Calculated properties

crystal, symmetry, case, method, remark, result, expt.
Te, P3121, -, PET-OMAD-S (machine-learned potential), -, volume 31.8 Å³/atom, volume = 33.99 Å³/atom (diffraction)
ordered Mg0.25Zn0.75S0.5Se0.5, Pm, -, GGA-PBEsol, -, mean electron effective mass 0.15 m_e, -
HgPbCdMgSe4, I-4, -, vdW-DF3-opt1, doubtful: it includes the strain energy of another functional's geometry, energy of mixing from MgCd2HgSe4 and MgPb2HgSe4 in the I-42m structure 3.342 meV/atom, -
Al3PAs2, Pm, "neutral P antisite on the Al site (site 3 of 6), 48-atom cell", HSE, -, mean outward shift of the defect site's first shell of neighbours 0.060 Å; largest shift of a host atom 0.223 Å, -
La5SiTe4, I4/m, "(001) surface, 12.7 Å film", HSE, doubtful: it includes the strain energy of another functional's geometry, surface energy 0.44 J/m2, -
Fe3B2, P4/mbm, -, HSE, -, density of states within about 0.2 eV of the Fermi level 0.208 states/eV per atom; spin polarisation near the Fermi level -28.92 %; largest spin moment on one atom 2.948 μB, -
Ba4Bi2S, C2/m, -, evGW0@r2SCAN, -, calculated widest gap near the Fermi level 0.650 eV; calculated gap between filled and empty levels 0.650 eV, -
PdCaBN, P4/nmm, "(100)-oriented surface, 16.8 Å film", GGA-PBEsol, -, work function 3.32 eV, -
ordered GaTe0.125Se0.625S0.25, Pm, "Pb incorporated on the Ga sublattice (site 1 of 8), 1 in 32", rVV10, -, substitution energy 1.45 eV, -
Ta3WMo2, P4/mmm, -, rev-vdW-DF2, doubtful: it includes the strain energy of another functional's geometry, formation energy -0.16 eV/atom, -
NiLaGe, P63/mmc, "(11-20)-oriented surface, 4.1 Å film", HISS, doubtful: it includes the strain energy of another functional's geometry, surface energy 1.36 J/m2, -
Bi2Sb4SeTe8, -, "neutral Se antisite on the Sb site (site 3 of 4) in a sheet, 30-atom cell", r²SCAN, -, height between the outermost atoms 7.731 Å; mean outward shift of the defect site's first shell of neighbours 0.119 Å; largest shift of a host atom 0.775 Å, -
ordered Sn0.125Ge0.75Si0.125, I-4, -, r2SCAN+D3(BJ), -, formation energy 0.03 eV/atom, -
Ca2AgN, Cmcm, "(001) surface, 14.6 Å film", r²SCAN, -, surface energy 0.63 J/m2, -
V3NiIr2, C2/m, -, SevenNet-0 (machine-learned potential), doubtful: it relaxed to a cell whose proportions differ from the given one's by over 8%, bulk modulus 206 GPa, -
ordered Hf0.75Zr0.25S2, Cm, -, r2SCAN+D3(BJ), -, energy of mixing from ZrS2 and HfS2 in the P63mc structure 0.799 meV/atom, -